First-principles data

HSEsol predicts that the (110) Cd2OSe surface (space group No. 36) (3.6 Å thick layer) (remark: doubtful: this k-mesh is coarse for a metal) has a conduction band minimum below the vacuum level of 3.63 eV. r²SCAN+SOC predicts that Sc5SeS5 (space group No. 2) (remark: doubtful: it includes the strain energy of another functional's geometry) has a formation energy of -2.16 eV per atom. PET-OMat-S (machine-learned potential) gives V_Ba^0 in BaAgGa3 (space group No. 107) (25 atoms per supercell, pure elements as reference) an E_form of 2.79 eV. PBEsol gives the (010) WSi3C4 surface (space group No. 8) (7.7 Å thick layer) a surface energy per unit area of 2.23 J/m2. r²SCAN predicts that Ni_Au in CaMg2Au2 (space group No. 10) (1-in-12 replacement) has an a-axis lattice constant of 4.212 angstrom, a unit cell dimension b of 6.213 angstrom, a cell parameter along the c axis of 4.213 angstrom, a ⟨d⟩ from the doped site to its 5 NNs of 2.618 angstrom and a ΔV_atom/V_atom of -1.052 %. r²SCAN+D3(BJ) predicts that a two-dimensional crystal of platinum diselenide (PtSe2) (space group No. 166) (3-layer slab) has an energy of cleavage of 0.40 J/m2. PBEsol gives the (100) HfIr2In surface (space group No. 139) (8.6 Å thick layer) a DOS within ~0.2 eV of E_F of 0.520 states/eV per atom. HSE06 predicts that MgSc2Mn (space group No. 123) (remark: doubtful: it includes the strain energy of another functional's geometry) has a formation energy of 0.15 eV per atom. PET-OMat-S (machine-learned potential) predicts that S_C (site 2 of 2) in Hf8C3N2 (space group No. 12) (1-in-6 replacement) has an energy of substitution of 0.45 eV. PBEsol predicts that Zr2Co2Ga (space group No. 12) (remark: doubtful: it relaxed to a cell whose proportions differ from the given one's by over 8%) has a DOS within ~0.4 eV of E_F of 0.963 states/eV per atom. LDA predicts that In_Cu in Ti4Cu2O (space group No. 227) (1-in-8 replacement) has a DOS within ~0.4 eV of E_F of 0.923 states/eV per atom, a total magnetization of the cell of 0.010 Bohr magnetons and a largest atomic spin magnetic moment of 0.001 Bohr magnetons. PBEsol predicts that lutetium fluoride (LuF3) (space group No. 221) has an average high-frequency dielectric constant of 2.031, a long-wavelength refractive index n_∞ averaged over polarisation directions of 1.425 and a linear birefringence (e-ray index minus o-ray index) of 0.000. As measured, LuF3 (Pnma) has an electronic permittivity of 2.529 (along a, 295 K, polarized infrared reflectance) and a refractive index of 1.525 (at 589 nm). PBEsol gives Ti3Rh4Au (space group No. 166) a formation energy of -0.70 eV per atom. r²SCAN+D3(BJ) gives S_i^0 in CsVS2O8 (space group No. 147) (36 atoms per supercell, pure elements as reference) (remark: doubtful: it includes the strain energy of another functional's geometry) an E_form of 2.40 eV. PBEsol gives Pd8CuIn2 (space group No. 12) a volume per atom of 15.2 Å3/atom. LDA gives V4AgAuS8 (space group No. 8) (remark: doubtful: it includes the strain energy of another functional's geometry) an alloy formation enthalpy from the Imm2 parent compounds V2AuS4 and V2AgS4 of -1.948 meV/atom.